DFT results

[DFT-r2SCAN] quaternary Heusler MnFeCoGa (remark: the magnetic order is undecided): total magnetic moment per atom = 0.00 μ_B/atom [measured: saturation moment per atom 0.8 μB (5 K, SQUID magnetometry)]
[DD-RSH-CAM] monoclinic CaAl2O4 (C2, No. 5): computed lowest direct band-to-band transition energy minus band gap in DD-RSH-CAM = 0.14 eV
[r²SCAN+U] triclinic Mn2FeMoO6 (P1, No. 1): B0 = 162 GPa
[DFT-r2SCAN] Fe5Ge (P4/mmm): elastic shear modulus = 61 GPa, Young's modulus = 162 GPa
[r²SCAN+U] orthorhombic CaTi3O7 (Pnma, No. 62): total magnetic moment per atom = 0.00 μ_B/atom
[DFT-r2SCAN] cubic MnSc2O4 (Fd-3m, No. 227): D_calc = 4.04 g/cm3, energy above the lowest-energy combination of other phases = 13 meV/atom, cohesive energy of the solid = 6.52 eV atom⁻¹
[DFT-r2SCAN] α-Ta2C (P-3m1), (0001) surface: work function φ = 4.95 eV
[DFT-r2SCAN] chalcopyrite-type ZnGeP2 (116) surface: surface energy σ = 0.97 J/m2